Crystal & Space group & Case & measured & Method & Remark & Static εr \\
\hline
pyrochlore lutetium titanate & - & - & - & r2SCAN+D3(BJ)-ATM & - & 220.3 \\
AuPbCl3 & Pm & - & - & GGA-PBEsol & - & 10.8 \\
triclinic ordered KSbS₀.₅Se₁.₅ & P1 & - & - & GGA-PBEsol & doubtful & 17.0 \\
SrTiO3 & P21/m & +3% uniaxial strain along [001] & unstrained SrTiO3 (Pm-3m): static permittivity = 320 (bulk, paraelectric) & r2SCAN meta-GGA & - & 9.6 \\
ZnAlBO4 & I-4 & -0.8% biaxial strain in the (001) plane & - & GGA-PBEsol & - & 7.0 \\
monoclinic Ba₂LaNbO₆ & C2/m & - & static permittivity = 45 (Hakki-Coleman resonator) & GGA-PBEsol & - & 49.5 \\
tetragonal Na₂MgSnSe₄ & I4̄ & - & - & GGA-PBEsol & - & 9.0 \\
Na3InI6 & R-3 & - & - & GGA-PBEsol & - & 9.0 \\
tetragonal ordered Mg₀.₅Zn₀.₅S & I4̄2d & - & - & GGA-PBEsol & - & 7.8 \\
pyrite-type SiN₂ & - & [110] axis strained by +1.5%, remaining dimensions unchanged & - & r2SCAN+D3(BJ) & - & 10.8 \\
cubic KLiO & F4̄3m & - & - & SOGGA & - & 16.7 \\
trigonal SrSbBiO₆ & P312 & -1.5% strain applied along the [112̄0] axis & - & GGA-PBEsol & - & 10.6 \\
monoclinic ordered Zn₀.₅Cd₀.₅P₂ & Pc & [010]–[001] shear strain: +1.5% & - & GGA-PBEsol & - & 11.5 \\
tetragonal Rb₂MgGeTe₄ & I4̄2m & -0.8% equibiaxial strain in (100) & - & r2SCAN meta-GGA & doubtful & 8.5 \\
orthorhombic ordered Sr₀.₅Ca₀.₅SnO₃ & Pmc2₁ & with the lattice vectors of SrCaPb₂O₆ & - & r2SCAN meta-GGA & - & 25.9 \\
trigonal LiHf₂N₃ & P3̄m1 & - & - & GGA-PBEsol & - & 31.5 \\
tetragonal magnesium selenate (MgSeO₄) & I4̄ & - & - & GGA-PBEsol & - & 3.8 \\
tetragonal LiZnPSe₄ & I4̄ & - & - & GGA-PBEsol & - & 9.0 \\
monoclinic ordered Ba₁.₅Sr₀.₅PbS₄ & C2 & with the lattice vectors of Ba₃SrSn₂S₈ & - & r2SCAN meta-GGA & - & 11.5 \\
monoclinic Cs₂SiS₃ & C2/m & -2.25% strain applied along the [010] axis & - & r2SCAN meta-GGA & - & 7.1 \\
monoclinic ordered AlP₀.₃₇₅As₀.₅Sb₀.₁₂₅ & Pm & - & - & r2SCAN meta-GGA & doubtful & 10.2 \\
monoclinic Sr₂AsBr & C2/m & - & - & r2SCAN meta-GGA & - & 11.6 \\
10H-zinc sulfide & - & -0.8% equibiaxial strain in (0001) & unstrained ZnS (ZnS type): static permittivity = 8.3 & GGA-PBEsol & - & 8.9 \\
tetragonal MgSc₂SiN₄ & I4̄2m & with the lattice vectors of MgGa₂SiN₄ & - & GGA-PBEsol & - & 10.3 \\